First-principles data

With r2SCAN meta-GGA, we obtain for KLuO2 (R3m) (remark: without LO-TO splitting) a top zone-centre optical mode of 503 cm-1.
Calculations on Sn2CuIn (P4/mmm) (same cell size and shape as Ag2CuIn) with PET-OMat-S (machine-learned potential) (remark: without LO-TO splitting) yield a top zone-centre optical mode of 223 cm-1.
With DFT (PBEsol), we obtain for Cu2NiSiO4 (P2/m) (uniaxially strained by +1.6% along [001], zero transverse strain) (remark: without LO-TO splitting) a top zone-centre optical mode of 738 cm-1.
Calculations on VP2 (C2/m) (+1.6% uniaxial strain along [001]) with DFT (PBEsol) (remark: without LO-TO splitting) yield a top zone-centre optical mode of 454 cm-1.
Calculations on Ba2LuAgO4 (P4/mmm) with MACE-MPA-0+D3(BJ) (machine-learned potential) (remark: without LO-TO splitting) yield a top zone-centre optical mode of 588 cm-1.
With r2SCAN meta-GGA, we obtain for YLuZr (P3m1) (remark: without LO-TO splitting) a top zone-centre optical mode of 141 cm-1.
With DFT-LDA, we obtain for InGaSe2I2 (Cm) (+0.75% biaxial strain parallel to (010)) (remark: without LO-TO splitting) a top zone-centre optical mode of 260 cm-1.
Calculations on CaAuZn2Si (I4mm) (-3.6% uniaxial strain along [100], other dimensions held) with HISS (remark: without LO-TO splitting) yield a top zone-centre optical mode of 352 cm-1.
Measurements on SiC (3-layer polytype, F-43m) at ambient pressure find a highest zone-centre phonon of 795 cm⁻¹ (Raman). Calculations on 4H-SiC (P6_3mc) (P = 2.5 GPa) with r2SCAN meta-GGA (remark: without LO-TO splitting) yield a top zone-centre optical mode of 939 cm-1.
Calculations on damiaoite (PtIn2) (uniaxially strained by +2.25% along [110], zero transverse strain) with WC (remark: without LO-TO splitting) yield a top zone-centre optical mode of 136 cm-1.
Calculations on Al6P5Sb (P3m1) with GFN1-xTB (tight binding) (remark: without LO-TO splitting) yield a top zone-centre optical mode of 461 cm-1.
With DFT (PBEsol), we obtain for Ba2AgAuSb2 (P-6m2) (remark: without LO-TO splitting) a top zone-centre optical mode of 155 cm-1.
Calculations on SnMoS2Se2 (P-6m2) with rVV10 (remark: without LO-TO splitting) yield a top zone-centre optical mode of 337 cm-1.
Calculations on Fe2NiSn (F-43m) with r2SCAN meta-GGA (remark: without LO-TO splitting) yield a top zone-centre optical mode of 246 cm-1.
With r2SCAN meta-GGA, we obtain for Sc3Pt2 (P-3m1) (remark: without LO-TO splitting) a top zone-centre optical mode of 250 cm-1.
With DFT (PBEsol), we obtain for Ti4Fe (I4/m) (P = 6 GPa) (remark: without LO-TO splitting) a top zone-centre optical mode of 302 cm-1.